First-principles data

At the WC level, a neutral missing chlorine atom in ClH2LuO2 (P21/m) (24-site supercell) shows a computed widest gap near the Fermi level of 3.432 eV and a computed gap between filled and empty levels of 0.000 eV.
According to DFT-r2SCAN, CoAg3Cu2 (C2/m) (remark: without LO-TO splitting) has a highest zone-center phonon of 229 cm-1.
According to r2SCAN+rVV10, a neutral V-on-Mn antisite in Mn2V2O7 (P-1) (66-atom cell) has a net spin moment of the cell of 58 μB and a largest spin moment on one atom of 4.234 μB.
In experiments on bulk AgCl (rock-salt, Fm-3m), the band gap is 3.2 eV (300 K, indirect). According to DFT-HSE06, AgCl(11-20) (R3m) (6.3 Å thick film) has a computed band gap of 3.2 eV.
According to r2SCAN+D3(BJ), Cs4O4Rh(100) (I4/m) (4.3 Å thick film) (remark: not the ground state) has a largest spin moment on one atom of 1.441 μB.
According to DFT-HSE06, Ga2SbY (P4/mmm) has a density of states within about 0.4 eV of the Fermi level of 0.302 states/eV per atom.
At the DFT-r2SCAN level, CrHf2N4Zr (Pmmm) shows a formation energy of -1.6 eV/atom.
At the DFT-PBEsol level, GeV (P213) shows a volume of 14 Å³/atom.
At the r2SCAN+D3(BJ)-ATM level, a neutral missing fluorine atom (5-fold site) in CuF5Rb2 (P4/mmm) (32-atom supercell, referenced to the pure elements) shows a formation energy of 2.3 eV.
According to DFT-PBEsol, a neutral hydrogen interstitial defect in Al3Ga2InSb6 (Cm) (36-atom supercell, referenced to the pure elements) (remark: doubtful) has a formation energy of 1.2 eV.
At the r2SCAN+SOC level, a neutral missing platinum atom in AlMo3Nb3Pt (R3) (32-site supercell) shows a density of states within about 0.4 eV of the Fermi level of 0.932 states/eV per atom.
At the PET-OMAD-S (machine-learned potential) level, HfPdZn4(101) (P4/mmm) (11.5 Å thick film) shows a surface energy of 1.6 J/m2.
At the DFT (LDA) level, Mg5Si3 (Fmmm) shows a density of states within about 0.4 eV of the Fermi level of 0.346 states/eV per atom.
At the DFT-r2SCAN level, NbNiPZr (P21/m) shows a lattice constant a of 5.148 Å, a lattice constant b of 3.567 Å and a lattice constant c of 7.214 Å.
At the DFT-r2SCAN level, AlCoRhTi (I-4m2) shows a volume of 13 Å³/atom.
According to DFT-PBEsol, a palladium atom occupying a copper lattice site in CuMgSb (Pnma) (substituted fraction x = 1/8) has a density of states within about 0.4 eV of the Fermi level of 0.184 states/eV per atom.
According to DFT-PBEsol, a (001) film of Al8Ir2Rh (film thickness ~11 Å, plane indexed on the ordered lattice) has a density of states within about 0.2 eV of the Fermi level of 0.326 states/eV per atom.
At the HISS level, the (100) surface of Fe4Co3Pd (I4/mmm) (7.7 Å film) shows a computed band gap of 0.0 eV.
At the DFT-r2SCAN level, AlCa2Sr(110) (P4/mmm) (8.0 Å thick film) shows a mean distance to the nearest neighbour of 3.433 Å, a distance between the film's outermost nuclei of 6.174 Å and a shortest distance between two atoms of 3.202 Å.
At the DFT-PBEsol level, a neutral Y vacancy (6-fold site) in Y3Al2 (P4/mbm) (30-atom cell, Y-rich) shows a formation energy of 3.3 eV.
At the DFT-PBEsol level, Mg substituting for Zr in reidite (ZrSiO4) (I41/a) (1 in 8) shows a substitution energy of 7.5 eV.
According to DFT-r2SCAN, Al8Co4Ir3Rh (P4/mmm) (remark: doubtful) has a magnetic moment of 0.1 μB/atom.
At the HSEsol level, a germanium atom occupying an aluminum lattice site in L21 AlCo2Fe (substituted fraction x = 1/8) shows a net spin moment of the cell of 41.01 μB and a largest spin moment on one atom of 3.178 μB.
When Ba2BiNbO6 (double perovskite, R-3) is measured, the band gap is 2.8 eV (film, 300 K, UV-vis-NIR absorption). At the r2SCAN+SOC level, Ba2BiNbO6 (I4/m) shows a computed widest gap near the Fermi level of 2.239 eV and a computed gap between filled and empty levels of 2.239 eV.
According to DFT-r2SCAN, a neutral missing silver atom in Ag2Au (I4/mmm) (27-site supercell) has a mean outward shift of the defect site's first shell of neighbours of -0.037 Å and a largest shift of a host atom of 0.059 Å.
According to DFT-r2SCAN, the (001) surface of Rh2WO6 (P42/mnm) (4.5 Å film) has an ionization potential of 4.9 eV.
At the DFT-HSE06 level, In8Se(110) (I4/mmm) (16.0 Å thick film) shows a density of states within about 0.2 eV of the Fermi level of 0.336 states/eV per atom.
According to DFT-PBEsol, a sheet of TeSe2 (R-3m) (3 layers) has a computed smallest direct gap of 0.575 eV.
At the DFT-PBEsol level, Li3O4U(100) (I4/mmm) (4.4 Å thick film) shows a surface energy of 0.6 J/m2.
At the DFT-HSE06 level, the (10-10) surface of Ba6NiCu (P-31c) (13.2 Å film) (remark: doubtful: it includes the strain energy of another functional's geometry) shows a surface energy of 0.3 J/m2.
At the DFT-r2SCAN level, MgO3Zr (I4/mcm) shows a formation energy of -3.0 eV/atom.
According to MACE-MPA-0 (machine-learned potential), a manganese atom occupying a nickel lattice site (next to 4 Ir and 8 Ni) in IrNi2Rh (P4mm) (substituted fraction x = 1/16) has a substitution energy of -0.5 eV.